DFT results

We ran EV93 on the point defect N_O in strontium zincate (SrZnO₂) (R3̄m) (1 in 14) and found that its theoretical widest gap near the Fermi level is 1.997 eV and its theoretical gap between filled and empty levels is 0.000 eV. When SrZnO2 (Pnma) is measured, the band gap is 3.95 eV (nanostructure, optical absorption edge).
When the point defect Ti_Sb in potassium metaantimonate (KSbO₃) (Fd3̄m) (1 in 8) is calculated with LDA+U, the theoretical widest gap near the Fermi level is 1.409 eV and the theoretical gap between filled and empty levels is 0.000 eV.